First-principles data

Task: estimate the HSE06@PBE result for a 2D slab of SnSSe (P3m1) (3 monolayers).
Answer: theoretical energy band gap 1.33 eV
When SnSSe (alloy, P-3m1) is measured, the band gap is 1.59 eV (nanostructure, diffuse reflectance).

Task: estimate the WC result for the (001) surface of zinc tin trioxide (ZnSnO3) (C2/m) (22.9 Å slab).
Answer: ionization potential 7.57 eV

Task: estimate the LDA result for a sheet of SnO (Pnma) (4 layers).
Answer: electron affinity χ 3.54 eV
Measurements on SnO (P4/nmm) find an electron affinity of 3.8 eV (printed film about 4 nm thick, UPS).

Task: estimate the PET-MAD-S 1.6 (machine-learned potential) result for a neutral N vacancy (next to 4 Nb and 2 Ti) in Ti2NbN3 (I4/mmm) (30-atom cell, from the pure elements).
Answer: formation energy 1.20 eV

Q: What does PBE0 give for substitutional N on the O site in titania (TiO2) (P3_121) (substituted fraction x = 1/18)?
A: The theoretical energy of the lowest unoccupied state relative to the highest occupied state is 2.948 eV, the total spin magnetic moment of the cell is 1 μB and the maximum spin magnetic moment on a single atom is 0.614 μB.

Q: What does WC give for magnesium telluride (MgTe) (F-43m)?
A: The direction-averaged hole mass mh (harmonic mean) is 0.402 m₀.

Q: What does WC give for the (010) surface of TiVCo2Si2 (P21/m) (3.6 Å film) (remark: doubtful: it includes the strain energy of another functional's geometry)?
A: The specific surface energy is 2.80 J/m^2.

Q: What does HSE06@PBE give for Sr2PdO3 (Immm)?
A: The theoretical smallest valence-to-conduction band gap at the same k-point is 2.232 eV.

Task: estimate the LDA result for the (001) surface of orthorhombic TiNiSi (Pnma) (10.4 Å film).
Answer: work function Φ 4.01 eV

Q: What does r2SCAN give for a (100) surface slab of chromium monophosphide (CrP) (about 8 Å thick, with antimony in place of the outermost phosphorus)?
A: The electronic DOS in a window of about ±0.2 eV centered on the Fermi energy is 0.704 states/eV per atom, the spin polarization ratio near the Fermi energy is 15.15 % and the maximum spin magnetic moment on a single atom is 1.802 μB.

Q: What does PBEsol give for a (010)-oriented HfTiSi2 surface (P2_1/m) (3.7 Å slab)?
A: The electronic DOS in a window of about ±0.2 eV centered on the Fermi energy is 0.769 states/eV per atom.

Q: What does LDA give for the (110) surface of titanium mononitride (TiN) (4.5 Å slab) (remark: doubtful: it includes the strain energy of another functional's geometry)?
A: The specific surface energy is 3.40 J/m^2.

Q: What does PBEsol give for Si substituting for Ga in InGaAlN3 (P3m1) (1 in 4)?
A: The theoretical largest energy gap near the Fermi level is 0.583 eV and the theoretical energy of the lowest unoccupied state relative to the highest occupied state is 0.000 eV.

Task: estimate the PET-MAD-S 1.6 (machine-learned potential) result for Ge3Si3N8 (C2).
Answer: ΔHf -0.67 eV atom⁻¹

Q: What does PBE give for Al4Sb3As (P-43m)?
A: The effective mass of electrons is 0.17 m₀.

Q: What does PBE give for a (110)-oriented NbMo surface (Pm-3m) (6.8 Å slab)?
A: The electronic DOS in a window of about ±0.2 eV centered on the Fermi energy is 1.179 states/eV per atom.